Computed values

At the BEEF-vdW level, orthorhombic SiC (#65) (at 9 GPa) shows a volume per atom of 13.6 Å3/atom. In experiments on SiC (R3m) at ambient pressure, the volume is 10.33 Å³/atom (diffraction).
According to DFT-r2SCAN, orthorhombic Li4CuAsBrCl (#44) has a volume per atom of 22.1 Å3/atom.